Sn2Pb3S3Se2 (space group R-3m, #166) was studied in HISS, where its computed minimum direct band gap equals 0.447 eV. Within OFR2, MgSn4Se5 (magnesium tin selenide) (space group C2/m, #12) (remark: doubtful: the gap is so narrow that the bands may be crossed or inverted) is found to have a computed minimum direct band gap of 0.287 eV. Mg2AgInSe4 (space group I-42m) (-1.5% biaxial strain in the (100) plane) was studied in DD-r2SCANH, where its computed minimum direct band gap equals 2.674 eV. α-GeS (-0.8% strain applied along the [001] axis) was studied in r2SCANh, where its computed minimum direct band gap equals 1.821 eV. As measured, unstrained GeS (Pnma) has a smallest direct gap of 1.7 eV (single crystal, 20 K, photoreflectance). Within DD-r2SCANH, SrSiO3 (space group Pm-3m, #221) is found to have a computed minimum direct band gap of 7.072 eV. Within r2SCANh, Ba3Ga2O6 (barium gallium oxide) (space group I4/mmm, #139) (lattice fixed to that of Sr3Ga2O6) is found to have a computed minimum direct band gap of 3.052 eV. Within r2SCANh, zinc blende HgTe is found to have a computed minimum direct band gap of 0.197 eV. Experiment gives it a band gap of 0 eV (a semimetal, at an unstated temperature). Within MN12-SX, SrO (strontium oxide) (space group P63/mmc, #194) (lattice fixed to that of BaO) is found to have a computed minimum direct band gap of 3.197 eV. When SrO (Fm-3m) is measured, the smallest direct gap is 5.79 eV (at X, at an unstated temperature, by optical measurements, on a single crystal). Within GW (G₀W₀@PBEsol), Sn2S3Se (space group C2/m, #12) is found to have a computed minimum direct band gap of 1.521 eV. PbZnS2 (space group Pmn21) (on the lattice of HgZnS2) was studied in TPSSh (remark: doubtful: a control may not isolate what it is meant to, or may not be quite as described), where its computed minimum direct band gap equals 1.978 eV. Within TASK, ZnAl6SnN8 (zinc aluminum tin nitride) (space group P-42m, #111) is found to have a computed minimum direct band gap of 3.215 eV. Within HSE06 hybrid DFT, Ga2In3N5 (gallium indium nitride) (space group R3m, #160) is found to have a computed minimum direct band gap of 1.036 eV.